First-principles data

cubic Te in Pm-3m by PET-OMAD-S (machine-learned potential) -> average volume per atom 31.1 Å³ per atom [observed: Te (P3121): volume 34.00 Å³/atom (diffraction)]
LaSb5O12 in R-3m, -1.2% biaxial strain in the (0001) plane by PBEsol -> average volume per atom 14.0 Å³ per atom [observed: unstrained LaSb5O12 (R-3m): volume 13.96 Å³/atom (293 K, diffraction)]
cubic Pd2PtFe in Fm-3m by BLYP -> average volume per atom 16.0 Å³ per atom
tetragonal TiHf5N6 in P4/mmm by PET-OMAD-S (machine-learned potential) -> average volume per atom 11.1 Å³ per atom
half-Heusler BiMgLi by PBEsol -> average volume per atom 26.0 Å³ per atom
CaF2 in Fm-3m by PET-OMAD-S (machine-learned potential) -> average volume per atom 13.3 Å³ per atom [observed: volume 13.58 Å³/atom (diffraction)]
trigonal Mo3Hf3C2N4 in P3m1 by PBE -> average volume per atom 11.3 Å³ per atom
W3Ag in P2/m by PET-OMat-S (machine-learned potential) -> average volume per atom 16.4 Å³ per atom
trigonal Sn2VTaS6TeSe in P3m1, +0.8% equibiaxial strain in (0001) by rVV10 -> average volume per atom 23.4 Å³ per atom
cubic TiHfMgSrO6 in F-43m by r2SCAN -> average volume per atom 12.5 Å³ per atom
orthorhombic VTiO4 in Pnc2, -1% uniaxial strain parallel to [001] by r2SCAN -> average volume per atom 9.9 Å³ per atom
orthorhombic LaGeNO2 in I212121 by SevenNet-l3i5 (machine-learned potential) -> average volume per atom 12.1 Å³ per atom
orthorhombic Ag4NbTiSc2 in Pmm2 by PBEsol -> average volume per atom 17.7 Å³ per atom
orthorhombic Ru2Y2GeSi in Pmn21 by PBE -> average volume per atom 18.4 Å³ per atom
trigonal Be2HgCdS4 in P3m1 by PBE -> average volume per atom 20.0 Å³ per atom
CoRh2O4 in Fd-3m by PBE+U -> average volume per atom 11.3 Å³ per atom
hexagonal GaInTe2 in P-6m2 by PBE+D3(BJ) -> average volume per atom 32.3 Å³ per atom
Fe in I4/mmm, -0.5% biaxial strain in the (001) plane by r2SCAN -> average volume per atom 11.3 Å³ per atom [observed: unstrained Fe (Im-3m): volume 11.73 Å³/atom (diffraction)]
monoclinic ZrHfO4 in Pc, 5 GPa by PET-OMat-S (machine-learned potential) -> average volume per atom 11.5 Å³ per atom
tetragonal NiCo2 in P4/nmm by EAM (force field) -> average volume per atom 11.1 Å³ per atom
rock-salt GeSe in Fm-3m by LDA -> average volume per atom 21.0 Å³ per atom [observed: GeSe (Pnma): volume 22.91 Å³/atom (diffraction)]
trigonal GeSi5C6 in P3m1, -1.5% equibiaxial strain in (0001) by PBEsol -> average volume per atom 10.4 Å³ per atom
gamma-CuTi by PBEsol -> average volume per atom 13.8 Å³ per atom [observed: volume 14.22 Å³/atom (diffraction)]
defect chalcopyrite In2ZnSe4 by PBE -> average volume per atom 28.6 Å³ per atom [observed: volume 26.60 Å³/atom (diffraction)]